{"formula": "GaAlCu2Se4", "sg": "I-4", "xc": "r2SCAN", "average volume per atom [Å^3/atom]": 21.7}
{"formula": "ScInN2", "sg": "P4/mmm", "xc": "PBEsol", "average volume per atom [Å^3/atom]": 12.1}
{"formula": "In4NP3", "sg": "R3m", "xc": "PBE", "average volume per atom [Å^3/atom]": 23.8}
{"formula": "In5P2As3", "sg": "R3m", "xc": "PET-MAD-S 1.6 (machine-learned potential)", "average volume per atom [Å^3/atom]": 27.3}
{"formula": "hafnium titanate (HfTiO4)", "sg": "Pmc2_1", "xc": "WC", "average volume per atom [Å^3/atom]": 17.8}
{"formula": "GaAlIn6P8", "sg": "Pm", "xc": "MACE-MPA-0 (machine-learned potential)", "average volume per atom [Å^3/atom]": 25.2}
{"formula": "LiTiO2", "sg": "I41/amd", "xc": "r2SCAN", "average volume per atom [Å^3/atom]": 8.6}
{"formula": "ScAlN2", "sg": "P3m1", "xc": "r2SCAN", "average volume per atom [Å^3/atom]": 12.4}
{"formula": "chalcopyrite silver selenogallate", "xc": "PET-MAD-S 1.6 (machine-learned potential)", "average volume per atom [Å^3/atom]": 24.9, "measured": "volume = 24.42 Å³/atom (diffraction)"}
{"formula": "CdMgSe2", "sg": "P3m1", "xc": "PBEsol", "average volume per atom [Å^3/atom]": 27.8}
{"formula": "Rh3Hf3SiGe2", "sg": "P-6", "xc": "r2SCAN", "average volume per atom [Å^3/atom]": 16.1}
{"formula": "WMoSi4", "sg": "Cmme", "xc": "PET-MAD-S 1.6 (machine-learned potential)", "average volume per atom [Å^3/atom]": 13.3}